Calculated properties

[r2SCAN] NaCuH2Se2 (Pccm) (remark: doubtful: it relaxed to a cell whose proportions differ from the given one's by over 8%): volume per atom = 19 Å^3/atom
[r2SCAN] Ga2HgSn (Cm): volume per atom = 23 Å^3/atom
[PBEsol] delafossite cuprous aluminate (R-3m): volume per atom = 10 Å^3/atom; vs measured: volume = 10.04 Å³/atom (diffraction)
[AM05] HfTaC2 (P4/mmm): volume per atom = 11 Å^3/atom
[PET-OMat-S (machine-learned potential)] delafossite PdCoO2 (R-3m): volume per atom = 11 Å^3/atom
[PBEsol] tetrataenite (NiFe): volume per atom = 11 Å^3/atom; vs measured: volume = 11.49 Å³/atom (diffraction)
[PBE] AlVSi2S2 (P4mm): volume per atom = 15 Å^3/atom
[PBE] galena (lead(II) sulfide): volume per atom = 27 Å^3/atom; vs measured: volume = 25.86 Å³/atom (120 K, diffraction)
[r2SCAN] ordered Mg0.5Zn0.5 (Pm-3m): volume per atom = 17 Å^3/atom
[LDA] CuAu-ordered Ga0.5Al0.5As, +1.5% [100] uniaxial strain: volume per atom = 22 Å^3/atom
[PBEsol] sodium iron arsenide (P4/nmm), (001) plane strained biaxially by +1.2%: volume per atom = 17 Å^3/atom
[rigid-ion Morse (force field)] Co3Al2GeO8 (Imm2), -2.25% uniaxial strain along [100]: volume per atom = 10 Å^3/atom